PET-MAD-S 1.6 (machine-learned potential) predicts that CdSiN2 (space group R3m) (biaxial ε_∥ = -1%, (0001) plane) has an atomic volume of 11.9 Å3/atom.
SevenNet-0 (machine-learned potential) predicts that VCd2AsO7 (space group C2/m) (C2/m atomic arrangement with 100% mixed pairs) has an atomic volume of 14.7 Å3/atom.
PBEsol gives zinc tin nitride (space group P3m1) an atomic volume of 13.5 Å3/atom.
PBE predicts that CaZrGe2Si2 (space group Imm2) has an atomic volume of 20.3 Å3/atom.
Experimentally, ScAlO3 (Pnma) has a volume of 9.30 Å³/atom (293 K, diffraction). r2SCAN predicts that scandium aluminate (space group I4/mcm) has an atomic volume of 9.3 Å3/atom.
revTPSS gives HgZnSeTe (space group Pmm2) an atomic volume of 28.6 Å3/atom.
LDA gives WMo3N4 (space group P-3m1) (-1% uniaxial strain along [1-100]) an atomic volume of 9.6 Å3/atom.
PBEsol gives Al2GaScO6 (space group R32) (R32 atomic arrangement with 75% mixed pairs) an atomic volume of 9.6 Å3/atom.
MACE-MPA-0 (machine-learned potential) predicts that BaSrTi2O6 (space group R3m) has an atomic volume of 12.9 Å3/atom.
PW91 predicts that Ge5C3 (space group P-43m) has an atomic volume of 15.1 Å3/atom.
PBEsol gives ZnNiLa2Sb4 (space group P-4m2) an atomic volume of 24.1 Å3/atom.
PBE+U gives CrCaSi2O7 (space group Cmcm) an atomic volume of 12.6 Å3/atom.
PBEsol predicts that FePtPd2 (space group Fm-3m) (at 8 GPa) has an atomic volume of 13.8 Å3/atom.
rigid-ion Morse (force field) predicts that GeSi3O8 (space group C2/m) (biaxial ε_∥ = +1.6%, (001) plane) has an atomic volume of 8.8 Å3/atom.
PBEsol gives Sn3GeSe4 (space group P4/mmm) an atomic volume of 25.0 Å3/atom.
Experimentally, CdTe (F-43m) has a volume of 34.01 Å³/atom (diffraction). r2SCAN gives wurtzite cadmium telluride an atomic volume of 35.0 Å3/atom.